Crystal & Space group & System & Theory & Remark & Formation enthalpy [eV/atom] & experiment \\
\hline
BaGa3Sn2 & P-3m1 & - & SevenNet-0 (machine-learned potential) & - & -0.31 & - \\
ordered PtGe0.5Si0.5 & Pmn2_1, no. 31 & - & PBEsol & - & -0.62 & - \\
SnGeSi4O12 & C2, no. 5 & - & WC & doubtful: it includes the strain energy of another functional's geometry & -2.24 & - \\
TiSiO4 & Pmn21 & - & PBEsol & doubtful: it includes the strain energy of another functional's geometry & -2.92 & - \\
TaNbC2 & P-6m2 & - & PET-OMAD-S (machine-learned potential) & - & -0.44 & - \\
ordered Al0.75In0.25N & Cmmm, no. 65 & - & SevenNet-l3i5 (machine-learned potential) & - & -0.70 & - \\
zinc-blende GaSb & - & - & PBE+D3(BJ) & doubtful: it includes the strain energy of another functional's geometry & -0.11 & formation enthalpy -41.9 kJ/mol, or -0.217 eV per atom \\
YB12 & Fm-3m, no. 225 & - & PBE & doubtful: it includes the strain energy of another functional's geometry & -0.25 & - \\
YTaSi2 & Pmc21 & - & r²SCAN & - & -0.55 & - \\
Nb3Mo3C5N & P31m, no. 157 & - & LDA & doubtful: it includes the strain energy of another functional's geometry & -0.32 & - \\
C49-TiSi2 & - & - & LDA & doubtful: it includes the strain energy of another functional's geometry & -0.62 & TiSi2 (Fddd): formation enthalpy -170.9 kJ/mol, or -0.5904 eV/atom (powder, high-temperature calorimetry) \\
Hf3Zr2C2N3 & R3m, no. 160 & - & PBE & - & -1.48 & - \\
HfZrNb2O8 & I-42m & - & PBE & doubtful: it includes the strain energy of another functional's geometry & -2.88 & - \\
In2GaAsSb2 & P3m1 & - & MACE-MPA-0 (machine-learned potential) & - & -0.16 & - \\
W4Mo & Fmmm & - & PET-OMAD-S (machine-learned potential) & - & 0.00 & - \\
ordered Ga0.2Al0.8As0.4P0.6 & P1, no. 1 & - & SevenNet-l3i5+D3(BJ) (machine-learned potential) & - & -0.50 & - \\
ordered CaSi0.25Ge1.75 & R3m, no. 160 & - & AM05 & doubtful: it includes the strain energy of another functional's geometry & -0.48 & - \\
MgS2 & R-3m, no. 166 & - & MACE-MPA-0+D3(BJ) (machine-learned potential) & - & -1.00 & - \\
ordered Hf0.5Zr0.5SeTe & C2/m, no. 12 & two-dimensional (2D) nanosheet, 1 layer & PET-OMAD-S (machine-learned potential) & doubtful: it includes the strain energy of another functional's geometry & -1.07 & - \\
HfZrZn & I4mm, no. 107 & - & PBE & doubtful: it includes the strain energy of another functional's geometry & -0.20 & - \\
InGaAlAs3 & Imm2, no. 44 & - & rSCAN & doubtful: it includes the strain energy of another functional's geometry & -0.48 & - \\
Li2AgCu2Cl5 & C2/m, no. 12 & - & PBE & - & -1.09 & - \\
β-NiAs2 & - & - & r2SCAN+rVV10 & doubtful: it includes the strain energy of another functional's geometry & -0.30 & - \\
Mg2ZnCl6 & C2/m, no. 12 & - & PBE+D3(BJ) & - & -1.72 & - \\